Calculated properties

| formula | symmetry | system | functional | remark | result | observed |
|---|---|---|---|---|---|---|
| KAs4O6Br | P6/mmm | on the lattice of KAs4O6Cl | r2SCAN | - | average electron effective mass 0.39 m0 | - |
| Al1 B1 Sb2 | P-4m2 | - | PET-OMat-S (machine-learned potential) | - | mean atomic volume 24.1 Å^3/atom | - |
| TiTaVC2 | R3m | - | PBEsol | - | lowest zone-centre optic mode frequency (negative when imaginary) 111.8 cm-1 | - |
| ordered Sc₀.₅In₀.₅N | P-4m2 | under uniaxial strain of +2.4% in the [001] direction, other dimensions fixed | PBEsol | - | elastic strain energy 4.032 meV per atom; tension-positive uniaxial stress 3.951 GPa | - |
| antifluorite Na₂Se | - | 3 GPa | GW (G0W0@PBEsol) | - | theoretical lowest direct band-gap energy E_dir 3.995 eV | - |
| K1 S2 Y1 | R-3m | - | SevenNet-l3i5+D3(BJ) (machine-learned potential) | - | mean atomic volume 25.2 Å^3/atom | volume 25.54 Å³/atom (293 K, diffraction) |
| ZnO | F-43m | -0.75% biaxial strain in the (001) plane | PET-OMat-S (machine-learned potential) | - | elastic strain energy 0.422 meV per atom; average in-plane stress (σ_xx + σ_yy)/2 (tensile > 0) -0.768 GPa | - |
| ZrIr3 | P63/mmc | - | PBE | doubtful: it includes the strain energy of another functional's geometry | formation energy -0.68 eV/atom | - |
| tetragonal ZrH₂ | - | - | PET-OMat-S (machine-learned potential) | - | mean atomic volume 9.2 Å^3/atom | volume 9.25 Å³/atom (diffraction) |
| NaCl-type MgSe | - | - | PBEsol | - | total (electronic + ionic) dielectric constant 17.5 | - |
| rock-salt KI | - | - | PET-OMAD-S (machine-learned potential) | - | mean atomic volume 43.0 Å^3/atom | volume 44.09 Å³/atom (diffraction) |
| Al3 Ba1 H3 Si3 Sr2 | R3 | - | LDA | - | average electron effective mass 0.25 m0 | - |